Heusler MnRh<sub>2</sub>Ge (Fm-3m) was studied in vdW-DF3-opt2 (remark: in its own antiferromagnetic order), where its magnetic moment equals 0.0 Bohr magnetons per atom. As measured, it has a saturation moment per atom of 1.07 μB (L2_1).
Within PBE0, LiEuPSe4 (Ama2) is found to have a calculated energy gap of 2.5 eV. When it is measured, the band gap is 2.0 eV.
Within r2SCAN+rVV10, corrected for spin-orbit coupling, sperrylite (platinum diarsenide) is found to have a formation energy per atom of -0.6 eV/atom. In experiments on it, the formation enthalpy is -176 kJ/mol, or -0.607 eV per atom (give or take 0.051, at 298 K, from decomposition pressures by torsion effusion).
Within AM05, trippkeite copper(II) metaarsenite is found to have a bulk modulus B<sub>0</sub> of 13 GPa.
NaBH<sub>4</sub> (sodium tetrahydroborate) (P4<sub>2</sub>/nmc) was studied in r2SCANh, where its G<sub>iso</sub> equals 12.1 GPa, its polycrystalline Young's modulus E equals 30.8 GPa and its isotropic Poisson's ratio equals 0.269.
Within optB88-vdW, rock-salt rubidium chloride (Fm-3m) is found to have a lattice parameter a of 6.557 Å. When it is measured, a = 6.56 Å (NaCl type (B1)).
BiTeI (bismuth telluride iodide) (P3m1) was studied in revPBE+D3, where its formation energy per atom equals -0.3 eV/atom. Experimentally, BiTeI (P3m1) has a formation enthalpy of -82.58 kJ/mol (298 K, EMF data of Aliev and Babanly 2008).
CsCl-type IrLu was studied in rVV10, where its lattice parameter a equals 3.384 Å. Experimentally, it has a = 3.33 Å (CsCl type).
Within LAK, orthorhombic samarium chromite (remark: 4f levels left out) is found to have a calculated smallest direct band-gap energy E<sub>g</sub>,dir of 2.94 eV.
Within HSE06+D3, schafarzikite (FeSb<sub>2</sub>O<sub>4</sub>) (remark: D3 may have made this false) is found to have a formation energy per atom of -1.4 eV/atom.
Within RPBE, K (Im-3m) is found to have a bulk modulus B<sub>0</sub> of 3 GPa. When it is measured, the bulk modulus is 3.2 GPa (bcc, 298 K).
Within r2SCAN0, zinc-blende magnesium sulphide is found to have a formation energy per atom of -1.7 eV/atom. Experiment gives MgS (Fm-3m) a formation enthalpy of -346 kJ/mol (298.15 K).